## RuSi in #62
PBEsol results
average DOS within approximately ±0.4 eV of the Fermi level: 0.635 states/eV per atom

## Ga2Al2AsP3 in #156
optPBE-vdW results
computed Eg (direct): 1.249 eV

## Ag6N2O6SeS in #146
PBEsol results
remark: doubtful
average electronic part of the relative permittivity: 5.652
direction-averaged n(0): 2.377

## V4GaGe in #123, ε_biax = +1% in the (001) plane
mBEEF results
computed band gap: 0.00 eV

## Ag2MnSnSe4 in #121
HSE06 results
largest atomic spin magnetic moment: 4.567 Bohr magnetons

## Zn6Te5S in #8
PET-MAD-S 1.6+D3(BJ) (machine-learned potential) results
lowest zone-center optical phonon frequency (negative if imaginary): 41.67 cm⁻¹

## Cs3RbS2 in P-4m2
r2SCAN results
mass density: 3.453 g/cc
average distance from each atom to its closest neighbor: 3.489 Å
cell parameter a: 5.713 Å
lattice constant c: 8.078 Å
mean S-site bond distance (CN = 8): 3.499 Å

## RbSc2Cl7 in #65
DD-PBE0 results
computed band gap: 5.00 eV

## Hf6NbCr2In3 in #65
LDA results
remark: doubtful: it includes the strain energy of another functional's geometry
formation energy from the elements: -0.09 eV per atom

## half-Heusler LiInGe in #216
PBEsol results
volume: 20.7 Å^3/atom

## YNi2SiAs in #42
PBEsol results
average DOS within approximately ±0.4 eV of the Fermi level: 0.511 states/eV per atom
maximum phonon frequency at Γ (simulation cell): 376.0 cm⁻¹

## VNb2Pt in P42/mmc
MS1 results
average DOS within approximately ±0.2 eV of the Fermi level: 0.771 states/eV per atom
spin polarisation near the Fermi level: 6.09 %
largest atomic spin magnetic moment: 0.836 Bohr magnetons

## CsRbHCl in #160
HSE06 results
remark: without LO-TO splitting
ω_max(Γ): 543 cm⁻¹

## wurtzite GaP in P63mc, at 2 GPa
r2SCAN+D4 results
volume: 19.6 Å^3/atom
observed: GaP (F-43m) at ambient pressure: volume 20.24 Å³/atom (diffraction)

## Sr2CdS3 in #71
PBEsol results
formation energy from the elements: -1.61 eV per atom

## InGa3P4 in P3m1, -3.6% biaxial strain in the (10-10) plane
r2SCAN results
lowest zone-center optical phonon frequency (negative if imaginary): 47.15 cm⁻¹